Calculated properties

| compound | space group | case | functional | remark | result | expt. |
|---|---|---|---|---|---|---|
| Ni2CoFe3 | C2/m | +2% biaxial strain in the (001) plane | EAM (force field) | - | E(ε) − E(0) 1.099 meV atom⁻¹; mean in-plane stress σ∥ (positive = tensile) -0.924 GPa | - |
| Zr2CN | P4/mmm | +1.2% biaxial strain in the (001) plane | DFT (PBE) | - | out-of-plane strain normal to (001) -0.516 % | - |
| SnGe5 | C2/m | - | PET-MAD-S 1.6 (machine-learned potential) | - | average volume per atom 25 A^3/atom | - |
| GaInSSe | P3m1 | +2.4% biaxial strain in the (0001) plane, other dimensions held | PBE+D3(BJ) | - | E(ε) − E(0) 8.932 meV atom⁻¹; mean in-plane stress σ∥ (positive = tensile) 2.242 GPa | - |
| SrAuAs | P63/mmc | -3% biaxial strain in the (10-10) plane | HSE06+D4 | - | computed VBM–CBM gap 0.0 eV | - |
| otavite (cadmium(II) carbonate) | - | +1.5% biaxial strain in the (0001) plane | MS2 | - | harmonic mean of the directional hole effective masses 1.638 m_0 | - |
| hcp rhenium | - | - | rev-vdW-DF2 | doubtful | Fermi velocity averaged over the Fermi surface 5.105 10⁵ m/s | - |
| WSSe | P3m1 | +1.6% biaxial strain in the (0001) plane | PBE+D3(BJ) | - | average volume per atom 19 A^3/atom | - |
| ReMoSe4 | Cm | - | PET-OMat-S (machine-learned potential) | doubtful: it includes the strain energy of another functional's geometry | formation enthalpy -0.4 eV per atom | - |
| ordered W0.75Mo0.25S2 | P-6m2 | - | PBE+D3(BJ) | - | computed direct gap Eg,dir 1.495 eV | W0.75Mo0.25S2 (alloy, P63/mmc): band gap = 2.27 eV (1 layer, 300 K, scanning tunnelling spectroscopy) |
| Mo2TiN3 | P-6m2 | - | PET-OMat-S (machine-learned potential) | - | second-order elastic constant C44 158.0 GPa; ν_VRH 0.264; longitudinal wave speed cL in a polycrystal 8.393 km/s; isotropic aggregate VS 4.750 km/s; θD from the mean sound velocity 729.7 K | - |
| ω-titanium | - | - | DFT-LDA | - | density of states within about 0.2 eV of the Fermi energy 0.982 states/eV per atom | - |
| B2 RhAl | Pm-3m | - | TPSS | - | average volume per atom 13 A^3/atom | - |
| Ni5Ru3Ge2Si2 | P3m1 | -0.8% biaxial strain in the (0001) plane | DFT (PBEsol) | - | lattice constant a 3.964 Å; lattice constant c 10.40 Å; calculated density 9.362 g/cc; average nearest-neighbour interatomic distance 2.389 Å; shortest Ru–neighbor distance in the first coordination shell 2.391 Å; longest Ru–X distance (X = first-shell neighbor) 2.897 Å | - |
| In2Cd2Cu4Eu | P6_3/mmc | - | PBE+U | - | largest local spin magnetic moment μ_spin 6.730 μB | - |
| ordered Al0.25Ga0.75N | P3m1 | -1.5% uniaxial strain along [11-20] | DFT (r2SCAN) | - | wavenumber of the lowest-lying optical phonon at the Brillouin zone centre (negative if imaginary) 109.5 cm-1 | - |